HSE gives Ca2NiP in Amm2 a computed bandgap of 0.00 eV.
HISS gives Sr2Si3Al5 in P-4m2 (in the unit cell of Sr2Ga3Al5) a computed bandgap of 0.00 eV.
HSE predicts that CaLaRu2Sn2 in P4mm (biaxially strained by +4.5% in the (001) plane, cell otherwise fixed) has a computed bandgap of 0.00 eV.
B1WC predicts that ordered Si0.5Ge0.5 in R-3m has a computed bandgap of 1.09 eV. As measured, Si0.5Ge0.5 (alloy, amorphous) has an optical gap of 1.45 eV (film, hydrogenated a-Si,Ge:H, about 50 at.% Ge, glow discharge, Tauc plot).
BLYP gives AgCdGaTe3 in P1 a computed bandgap of 0.00 eV.
B3PW91 gives SrNiSeO6 in P312 (at 6 GPa) a computed bandgap of 3.40 eV.
HSE06+D3(BJ) predicts that SnVS3Se in P3m1 has a computed bandgap of 0.00 eV.
optB88-vdW predicts that CdAgPt2In2 in P-4m2 has a computed bandgap of 0.00 eV.
HSE gives TiV2Si6 in C222 (in the unit cell of TiNb2Si6) a computed bandgap of 0.00 eV.
optB88-vdW predicts that TiWTaC3 in P3m1 has a computed bandgap of 0.00 eV.
GGA-PBEsol predicts that Hf3Co6AlIn2 in Immm has a computed bandgap of 0.00 eV.
HSE predicts that LiCdGaTe3 in Cm has a computed bandgap of 1.65 eV.
evGW@r2SCAN gives In2Al3As2Sb3 in R3m (remark: doubtful: the result may have an error that comes from the set-up or the analysis) a computed bandgap of 1.10 eV.
HSE predicts that MoTa4NbC6 in P3m1 has a computed bandgap of 0.00 eV.
WC predicts that Mg2SeTe in P4/mmm has a computed bandgap of 0.74 eV.
HSE predicts that Li2Tl2STe3 in C2 (under biaxial strain of +1% in the (001) plane) has a computed bandgap of 1.33 eV.
HSE gives CaZr2Ir2 in I4/mmm (-1.5% biaxial strain in the (001) plane) a computed bandgap of 0.00 eV.
GGA-PBEsol predicts that B6N2P2SbAs in P1 has a computed bandgap of 0.62 eV.
HSE predicts that Rb3K3TeS2Se3 in R3 has a computed bandgap of 1.80 eV.
HSE gives HfIr2Ga in I4/mmm (under biaxial strain of -2.4% in the (001) plane) a computed bandgap of 0.00 eV.
optB88-vdW gives Rh2Ni3 in Immm (-1% biaxial strain in the (100) plane) a computed bandgap of 0.00 eV.
GGA-PBEsol predicts that InGaZnO4 in R3m (under biaxial strain of -3% in the (0001) plane) has a computed bandgap of 1.22 eV. As measured, unstrained InGaZnO4 (R-3m) has a band gap of 3.27 eV (powder, optical gap).
HISS gives Ti2CuPdAl2 in C2/m (on the lattice of Zr2CuPdAl2) a computed bandgap of 0.00 eV.
B3LYP gives Mg3ZnSTe3 in R3m a computed bandgap of 2.80 eV.
DFT-LDA predicts that zinc blende BeSe in F-43m has a computed bandgap of 2.40 eV. As measured, BeSe (F-43m) has a band gap of 4.2 eV.
rVV10 predicts that ordered V3Ge0.5Si0.5 in Pm-3 has a computed bandgap of 0.00 eV.
B3LYP gives antiperovskite Ca3NBi in Pm-3m (at 1 GPa) a computed bandgap of 1.57 eV.
HSE predicts that Cd4STe3 in Cm has a computed bandgap of 1.25 eV.
r²SCAN predicts that YTaGe in P4/nmm has a computed bandgap of 0.00 eV.
MS0 gives Ga4GeSb2Te in I-42m a computed bandgap of 0.23 eV.
GGA-PBEsol predicts that Nb5Mo3 in P4/mmm (under biaxial strain of +2% in the (100) plane) has a computed bandgap of 0.00 eV.
GGA-PBEsol gives Mg5CdPt4Au2 in I4/mmm (at 10 GPa) a computed bandgap of 0.00 eV.